Formula  Symmetry  System  Method  Remark  Result  observed
Er5HgTl3  P63/mcm  (11-22) surface  r2SCAN meta-GGA  -  workfunction 3.67 eV  -
tetragonal ordered MgSe₀.₂S₀.₈  I4/mmm  -  r2SCAN meta-GGA  -  ΔEf -1.62 eV atom⁻¹  -
Hf2Zr2N3  C2/m  (101) surface  r2SCAN meta-GGA  -  workfunction 2.92 eV  -
BaFeF4  Cmc21  -  r2SCAN+U  -  mass per unit volume 4.88 g cm⁻³; energy relative to competing phases -4 meV/atom  density = 4.74 g/cm³
MoPd7  P4/mmm  -  r2SCAN meta-GGA  -  ΔEf -0.08 eV atom⁻¹  -
trigonal La₂SeS₂  P-3m1  -  r2SCAN meta-GGA  -  mass per unit volume 4.95 g cm⁻³; energy relative to competing phases 18 meV/atom; E_coh 5.71 eV atom⁻¹  -
CsPO2F2  Pnma  (100) surface  r2SCAN meta-GGA  -  surface energy 0.15 J/m2  -
tetragonal CuAl₂Se₄  I-4  -  r2SCAN+rVV10  -  ΔEf -0.72 eV atom⁻¹  -
tetragonal ordered PtSe₀.₂₅S₀.₇₅  I-42m  -  r2SCAN meta-GGA  -  static dielectric constant ε0 14.4  -
PdPS  Pbcn  (100) surface  r2SCAN+rVV10  -  E_vac − E_VBM 5.89 eV  -
trigonal YHf₂N₃  P-3m1  -  r2SCAN meta-GGA  -  compression modulus 241 GPa  -
tetragonal NiRhGe₄  P4/mmm  -  r2SCAN meta-GGA  -  mass per unit volume 7.79 g cm⁻³; energy relative to competing phases 71 meV/atom; E_coh 4.47 eV atom⁻¹; density of states at the Fermi energy 0.34 per eV per atom  -
orthorhombic KNiAlF₆  Imma  -  r2SCAN+U  -  magnetization M 0.00 μB per atom  -
AlTi2V2N3  P63/mmc  wavelength: 633, thickness: 10  GGA-PBEsol  -  average C_abs/V of a small sphere in water (λ = 400–700 nm) 12.3 μm² per μm³; average C_abs/V of a small sphere in water (λ = 700–1350 nm) 3.51 μm² per μm³; mean interband contribution to Im ε between 800 and 2500 nm 34.1  -
chalcopyrite BeSiAs₂  -  -  r2SCANh, of the electrons alone, at long wavelengths  -  birefringence 0.016; RI 3.025  -
clinopyroxene MgGeO₃  C2/c  -  phonons at Γ and the response to a field (r2SCAN+rVV10)  -  static dielectric constant εs (AMSET input) 8.0; effective polar optical phonon energy 71 meV  -
PN2H  P212121  -  HSE06 hybrid DFT  -  ΔEf -0.43 eV atom⁻¹  -
cementite-type Fe₃B(1 0 0) surface  -  -  r2SCAN meta-GGA  -  surface energy 2.93 J/m2  -
monoclinic CuCd₂GaS₄(1 1 -1) surface  Cm  -  r2SCAN meta-GGA  -  surface energy 0.37 J/m2  -
orthorhombic Sr₂Al₆O₁₁  Pnnm  -  PBE0  -  static dielectric constant ε0 11.2  -
In2Se2S  I41md  -  r2SCAN+rVV10  -  G-modulus 8 GPa; modulus of elasticity 20 GPa  -
hexagonal YAlCO  P6₃mc  -  r2SCAN+rVV10  -  mass per unit volume 4.49 g cm⁻³; energy relative to competing phases 19 meV/atom; E_coh 6.53 eV atom⁻¹  -
tetragonal ZrCu₂Al₅  I4/mmm  -  r2SCAN meta-GGA  -  mass per unit volume 4.88 g cm⁻³; energy relative to competing phases 19 meV/atom; E_coh 4.30 eV atom⁻¹; density of states at the Fermi energy 0.24 per eV per atom  -
SrIn2As2  P2/m  -  HSE06 hybrid DFT  -  computed bandgap energy 0.82 eV  -
Au2HgIn2Sn  P-4m2  -  r2SCAN meta-GGA  -  mass per unit volume 10.86 g cm⁻³; energy relative to competing phases 24 meV/atom; E_coh 2.74 eV atom⁻¹; density of states at the Fermi energy 0.31 per eV per atom  -
rhombohedral BaZr(BO₃)₂  R-3c  -  r2SCAN meta-GGA  -  cell volume per atom 13.2 Å^3/atom  BaZr(BO3)2 (R3c): volume = 13.07 Å³/atom (diffraction)
triclinic Mn₄Al₁₁  -  -  r2SCAN+DMFT at 600 K with a fixed double counting, paramagnetic, with an assumed rate for phonons  -  ρ_DMFT(600 K) 522 micro-ohm cm  -
monoclinic Ca₂TiWO₆  P2₁/c  gap: HSE06, wavelength: 470, thickness: 500  r2SCAN+U with independent particles and HSE06's gap, where absorption reaches 1 per μm  by direct transitions alone, 0.64 eV above the indirect gap  photon energy at which the absorption coefficient reaches 1 μm⁻¹ 1.21 eV  -
SrNi2V2O8  I41cd  -  r2SCAN+U  -  cell volume per atom 11.9 Å^3/atom  volume = 11.84 Å³/atom (diffraction)
NdGaSb2  I-42d  -  r2SCAN+rVV10  -  mass per unit volume 7.19 g cm⁻³; energy relative to competing phases 44 meV/atom; density of states at the Fermi energy 0.22 per eV per atom  NdGaSb2 (tetragonal, I41/amd): density = 7.209 g/cm³ (single crystal, calculated from X-ray cell)
Ba5Bi3O  I4/mcm  -  r2SCAN+rVV10  -  ΔEf -1.59 eV atom⁻¹  -
orthorhombic Y₂Rh₃Sn₅  Cmc2₁  -  GGA-PBEsol  -  resistivity of a square wire of width 8 nm at room temperature 24.5 micro-ohm cm  -